Simulation summary

strontium nickel fluoride SrNiF6 (space group R-3m)
functional: r²SCAN+U
average volume per atom: 12.1 Å^3/atom
observed: volume 12.02 Å³/atom (diffraction)

theta-aluminum oxide, Vac_O–N_O center
functional: HSE06
pair binding energy for N_O (q = +1) + Vac_O (q = +2) ⇌ (N_O–Vac_O) (q = +3) (energy released on pairing): -0.92 eV
pair binding energy for N_O (q = -1) + Vac_O (q = +2) ⇌ (N_O–Vac_O) (q = +1) (energy released on pairing): 1.56 eV
pair binding energy for N_O (q = -1) + Vac_O (q = 0) ⇌ (N_O–Vac_O) (q = -1) (energy released on pairing): 0.23 eV

(110)-oriented intermetallic MnCoAl2 surface (space group P4/mmm), terminated by a half layer of MnCo over 2 Al
functional: r2SCAN
local magnetic moment of the topmost Mn atoms: 4.04 Bohr magnetons
local magnetic moment of the topmost Co atoms: 1.53 Bohr magnetons

AlTaO4 (aluminum tantalate) (space group Pbcn), O_i
functional: r²SCAN with HSE06 band edges
no. of unpaired e⁻ (charge +2): 0.00
no. of unpaired e⁻ (charge +1): 1
no. of unpaired e⁻ (charge 0): 0.00
no. of unpaired e⁻ (charge -2): 0.00

YMgCuP2 (space group P3m1), (10-12) surface, ending in P over YCu and, on the other side, ending in P over Mg
functional: r2SCAN
average surface energy: 0.83 J m⁻²
isotropic part of the mean tensile surface stress: 0.6 N/m

ordered Sr0.5Ca0.5O (space group I4_1/amd), Cl_O, in the growth that favours it most
functional: r²SCAN with HSE06 band edges
remark: further charges may be stable
E_form at the VBM (q = +1): -2.26 eV
E_form at the VBM (q = 0): 2.74 eV

orthorhombic barium carbonate (space group Pnma), Na_Ba
functional: HSE06
remark: further charges may be stable
(0/1-) charge transition level above the VBM: 0.69 eV
(0/1-) charge transition level below the CBM: 5.58 eV

Li3NaSiO4 (space group I4_1/a), F_O, site 16f at 0.05 0.42 0.7
functional: r²SCAN with HSE06 band edges
(1+/1-) charge transition level above the VBM: 5.14 eV
(1+/1-) charge transition level below the CBM: 1.33 eV

lanthanum gallium telluride La2Ga2Te (space group R-3m), (01-15) slab, terminated by Ga over La
functional: r²SCAN+rVV10
average surface stress (f_xx + f_yy)/2 (positive in tension): 0.8 N/m

silver scandium sulfide AgScS2 (space group P-3m1), Mg_Sc, in the growth that favours it most
functional: r²SCAN with HSE06 band edges
E_form at the VBM (q = +1): 1.87 eV
E_form at the VBM (q = 0): 1.16 eV
E_form at the VBM (q = -1): 1.18 eV

(102)-oriented intermetallic FePt2Zn surface (space group P4/mmm), terminated by FePt2Zn over FePt2Zn
functional: r2SCAN
local magnetic moment of the topmost Fe atoms: 3.44 Bohr magnetons

iron molybdenum sulfide FeMo3S4 (space group P-1), (001) slab, terminated by Fe over S
functional: r2SCAN
local magnetic moment of the topmost Fe atoms: 3.15 Bohr magnetons

neodymium beryllium chromium sulfide Nd3BeCrS7 (space group P6_3), (10-10) slab, terminated by Nd over S, S and BeS
functional: r2SCAN
remark: 4f moments left out
local magnetic moment of the topmost Cr atoms: 2.65 Bohr magnetons

In2CuPS2 (space group I-4m2), N_S
functional: r²SCAN with HSE06 band edges
remark: further charges may be stable
(0/1-) charge transition level above the VBM: 0.49 eV
(0/1-) charge transition level below the CBM: 0.49 eV

strontium calcium oxide SrCa2O3 (space group P-3m1), Vac_Ca, in the growth that favours it most
functional: r²SCAN with HSE06 band edges
formation energy (E_F = E_g/2): 0.83 eV

C8H4CuN2O4 (space group Pnma)
functional: r²SCAN+rVV10
monolayer thickness t (top to bottom atomic plane): 9.92 angstrom
interlayer spacing in the crystal: 7.62 angstrom
shortest interlayer contact: 1.90 angstrom

ordered InTe0.5Se0.5 (space group P-6m2)
functional: r²SCAN+rVV10
first-neighbor distance r(In–Se): 2.68 angstrom
In–In nearest-neighbor distance: 2.77 angstrom
first-neighbor distance r(In–Te): 2.81 angstrom

(11-1)-oriented Sn3P4O14 surface (space group P2_1/c), terminated by O over SnO, P and SnO, from the bulk band edges
functional: HSE06
E_vac − E_VBM: 7.62 eV

(10-11)-oriented C14 zirconium dialuminide surface (space group P6_3/mmc), terminated by a half layer of Al over 2 Al
functional: r2SCAN
surface relaxation Δz of the outer Al atoms (relative to the slab center, outward positive): -0.24 angstrom

Y2RhB10 (space group Pbam), (041) surface, ending in 3 B over 2 B
functional: r2SCAN
surface formation energy: 1.78 J m⁻²

quartz-type germania, Ge_i
functional: r²SCAN with HSE06 band edges
remark: further charges may be stable
FWHM at 300 K of the luminescence from electron capture by a centre of charge +4: 0.59 eV

ordered Hf0.5Zr0.5O2 (space group Pc), H_i–Al_Hf center, an ordered alloy
functional: HSE06
total magnetic moment in charge state +1: 1 Bohr magnetons
total magnetic moment in charge state 0: 0 Bohr magnetons
total magnetic moment in charge state -2: 0 Bohr magnetons

scandium gallium oxide Sc6Ga2O (space group Fm-3m), (100) slab, terminated by Sc2Ga2 over Sc4O and, on the other side, terminated by Sc4O over Sc2Ga2
functional: r2SCAN
average surface energy: 1.24 J m⁻²
isotropic part of the mean tensile surface stress: 1.9 N/m

silver copper gallium selenide AgCuGa2Se4 (space group I-4), Ag_Cu, in the growth that favours it most
functional: r²SCAN with HSE06 band edges
E_form at the VBM (q = 0): 0.02 eV